GGA-PBE run on TiSi (space group Cmmm), -3.6% uniaxial strain along [001], other dimensions held finished: electronic density of states near the Fermi level (within about 0.2 eV) = 0.602 states/eV per atom, average Fermi velocity = 4.420 10⁵ m/s, strain-induced change in total energy = 16.90 meV per atom, uniaxial tensile stress (negative in compression) = -9.794 GPa
GGA-PBEsol run on TaAs2 (space group C2/m), -0.8% biaxial strain in the (010) plane finished: lattice constant a = 9.270 angstrom, b-axis length = 3.391 angstrom, cell length c = 7.693 angstrom, calculated density = 10.46 g/cc, avg. NN distance r_NN = 2.582 angstrom, minimum first-shell coordination distance d_min of Ta = 2.640 angstrom [observed: TaAs2 (C2/m): a = 9.35, b = 3.388, c = 7.76 Å (on the paper's own axes); unstrained TaAs2 (NbAs2 type, C2/m): density = 10.34 g/cm³ (X-ray density, X-ray diffraction)]
HSE06@PBE run on defect chalcopyrite Al2CdS4 finished: theoretical direct band gap = 4.019 eV [observed: band gap = 3.94 eV (single crystal, 85 K, transmittance and reflectance)]
GGA-PBEsol run on AlZr3Ta2 (space group #155) finished: mean atomic volume = 19.5 A^3/atom